{"compound": "tetragonal MnRbSb", "space_group": "P4/nmm", "system": "on the lattice of CsMnSb", "method": "DFT-PBE", "net magnetic moment [μB per atom]": 0.00}
{"compound": "Cd3Al2SnO8", "space_group": "Cm", "method": "DFT-PBEsol", "formation energy [eV per atom]": -1.86}
{"compound": "orthorhombic VZrSi2", "space_group": "Pmn21", "system": "+1.8% shear strain between [001] and [010]", "method": "DFT-PBEsol", "density of states within about 0.2 eV of the Fermi level [states/eV per atom]": 0.667, "energy relative to the unstrained cell [meV/atom]": 1.546, "shear stress [GPa]": 1.841}
{"compound": "rhombohedral MoNbS4", "space_group": "R3m", "system": "-0.8% uniaxial strain along [1-100]", "method": "GFN1-xTB (tight binding)", "volume [Å³ per atom]": 16.7}
{"compound": "trigonal SnHf2Sr3O9", "space_group": "P-3m1", "system": "+1.6% biaxial strain in the (0001) plane, other dimensions held", "method": "DFT-PBEsol", "mean electron effective mass [electron masses]": 0.37}
{"compound": "orthorhombic TiRbSSe", "space_group": "Pmm2", "system": "on the lattice of KTiSSe", "method": "DFT (LDA)", "density of states within about 0.2 eV of the Fermi level [states/eV per atom]": 0.793, "mean Fermi velocity [10⁵ m/s]": 1.484, "spin polarisation near the Fermi level [%]": 54.44, "largest spin moment on one atom [μB]": 0.568}
{"compound": "trigonal ordered BiTe0.5Se0.5", "space_group": "P3m1", "system": "-4.5% uniaxial strain along [1-100]", "method": "GFN1-xTB (tight binding)", "energy relative to the unstrained cell [meV/atom]": 7.094, "uniaxial stress, positive in tension [GPa]": -1.702}
{"compound": "monoclinic BeLi2SiO4", "space_group": "Pc", "system": "+1.5% uniaxial strain along [010]", "method": "DFT-PBEsol", "longest distance from O to its first shell of neighbours [Å]": 1.668, "mean transverse strain [%]": -0.377}
{"compound": "orthorhombic Sn2ScSrSi2", "space_group": "Amm2", "method": "DFT-PBEsol", "longest distance from Sn to its first shell of neighbours [Å]": 3.548}
{"compound": "orthorhombic Sn6V2Ho3", "space_group": "Pmmn", "method": "DFT-PBE", "formation energy [eV per atom]": -0.34}
{"compound": "monoclinic ordered Sc0.5In0.125Al0.375N", "space_group": "C2/m", "system": "+0.5% uniaxial strain along [100]", "method": "DFT-PBE", "mean electron effective mass [electron masses]": 0.47}
{"compound": "rhombohedral BiNaS2", "space_group": "R-3m", "system": "+0.8% biaxial strain in the (0001) plane", "experiment": "BiNaS2 (alloy, Fm-3m): band gap = 1.4 eV (nanostructure, optical absorption)", "method": "HSE06@PBE", "theoretical band gap [eV]": 2.06}
{"compound": "SnCdS2", "space_group": "P4/mmm", "system": "+1% uniaxial strain along [100]", "method": "PBEsol+SOC", "theoretical band gap [eV]": 0.00}
{"compound": "monoclinic ordered Hf0.25Ti0.75Si", "space_group": "P21/m", "system": "P21/m order with 30% unlike pairs", "method": "WC", "density of states within about 0.4 eV of the Fermi level [states/eV per atom]": 0.396}
{"compound": "WTeSe", "system": "atomically thin sheet, +0.75% biaxial strain in its plane", "method": "DFT-PBEsol", "remark": "without LO-TO splitting", "highest zone-center phonon frequency [cm⁻¹]": 283}
{"compound": "trigonal MoHfCN", "space_group": "P3m1", "system": "+3% biaxial strain in the (0001) plane", "method": "TPSS", "density of states within about 0.2 eV of the Fermi level [states/eV per atom]": 0.493, "mean Fermi velocity [10⁵ m/s]": 3.807}